Computed values

HSE predicts that MgIn2GeN4 (space group No. 121) has a calculated electronic band gap of 1.97 eV.

Boltzmann equation in r²SCAN+rVV10 predicts that Ge2Te3 (space group No. 148) (temperature: 300) has an average κ_L at 300 K (BTE, r2SCAN) of 0.51 W m⁻¹ K⁻¹, a mean fractional phonon linewidth ⟨Γ/ω⟩ at T = 300 K from vdW-corrected r²SCAN of 3.6 % and a relative coherence contribution to the lattice thermal conductivity at 300 K (BTE, r2SCAN) of 20.00 %.

Boltzmann equation in PET-OMat, on a structure that the potential relaxed and DFT didn't gives V2Si2O7 (space group No. 2) (temperature: 300) (remark: without scattering by spins) a bb component of the lattice thermal conductivity tensor at 300 K (BTE with MLIP force constants) of 7.16 W m⁻¹ K⁻¹ and a phonon thermal conductivity along the c axis at 300 K from the BTE with an ML potential of 9.45 W m⁻¹ K⁻¹.

G0W0 with spin-orbit coupling gives BaSrHfZrO6 (space group F-43m) a calculated electronic band gap of 5.54 eV.

In experiments on YVO4 (I41/amd), the thermal conductivity is 8.9 W/(m K) (in the basal plane, 295 K, quasi-one-dimensional flash method) and the thermal conductivity is 9.5 W/(m K) (single crystal, along c, undoped, approximate literature average). Boltzmann equation in PET-MAD, on a structure that the potential relaxed and DFT didn't predicts that YVO4 (space group No. 141) (temperature: 300, grain: 20) has a coherence fraction κ_C/κ_L at 300 K (MLIP, BTE) of 4.58 %, a relative contribution of four-phonon processes to the scattering of heat-carrying modes at 300 K, from the Boltzmann transport equation with a machine-learned potential of 9.3 %, a MFP below which phonons contribute 50% of κ_lat at 300 K (ML potential, BTE) of 21.7 nm, an aa component of the lattice thermal conductivity tensor at 300 K (phonon Boltzmann equation, ML interatomic potential) of 7.21 W m⁻¹ K⁻¹, a bb component of the lattice thermal conductivity tensor at 300 K (BTE with MLIP force constants) of 7.21 W m⁻¹ K⁻¹ and a phonon thermal conductivity along the c axis at 300 K from the BTE with an ML potential of 12.71 W m⁻¹ K⁻¹.

r²SCAN+rVV10 predicts that BiIn2Te3 (space group Immm) has a mass per unit volume of 7.23 g cm⁻³, an energy relative to competing phases of 59 meV/atom, a cohesive energy E_c of 2.87 eV per atom and a density of states at the Fermi energy of 0.46 per eV per atom.

r²SCAN predicts that V10Ge3Si3 (space group Fmm2) has a hyperbolic window width ΔE of 0.00 eV, a C*_ab of 3, a CIELAB L* of 79, a red–green coordinate a* of 2, a b* value of 2 and a lowest plasma energy ħω_p over all polarisations of 1.48 eV.

r²SCAN+rVV10 predicts that NaCd3(213) (space group No. 225) has a surface energy σ of 0.64 J m⁻².

GGA-PBEsol gives BaAu3Bi3 (space group No. 59) a shear modulus G of 14 GPa and a Young's modulus of 40 GPa.

GGA-PBEsol gives Zr5N6 (space group No. 12) an electrical resistivity of a square nanowire 8 nm wide at 300 K of 47.3 μΩ cm.

r²SCAN+rVV10 predicts that Sr2Pd3Bi5 (space group Ibam) has an enthalpy of formation of -0.53 eV per atom.

r²SCAN predicts that LaAlGe2 (space group No. 164) has a bulk modulus K of 71 GPa.

r²SCAN gives CaAgGa (space group Pnma) a mass per unit volume of 5.51 g cm⁻³, an energy relative to competing phases of 37 meV/atom, a cohesive energy E_c of 3.03 eV per atom and a density of states at the Fermi energy of 0.44 per eV per atom.

r²SCAN gives Be4TeO7 (space group No. 216) an enthalpy of formation of -2.36 eV per atom.

r²SCAN gives Li2ThN2 (space group No. 147) (spin polarization neglected) an enthalpy of formation of -1.21 eV per atom.

r²SCAN+rVV10 predicts that V8O (space group No. 136) has a mass per unit volume of 6.35 g cm⁻³, an energy relative to competing phases of -33 meV/atom, a cohesive energy E_c of 5.26 eV per atom and a density of states at the Fermi energy of 0.80 per eV per atom.